First-principles data

rock-salt scandium monosulphide [No. 225], +2.4% strain applied along the [001] axis | LDA | electronic density of states near the Fermi level (within about 0.2 eV): 0.528 states/eV per atom | mean Fermi speed: 7.133 10⁵ m/s
wurtzite zinc monosulfide | PET-OMat-S (machine-learned potential) | wavenumber of the lowest-lying optical phonon at the Brillouin zone centre (negative if imaginary): 75.12 cm⁻¹
Ba3SrCl8 [No. 221] | PBEsol | atomic volume: 30.5 Å^3/atom
B2 AuZn [Pm-3m] | PBEsol | atomic volume: 15.3 Å^3/atom; vs measured: volume = 16.23 Å³/atom (diffraction)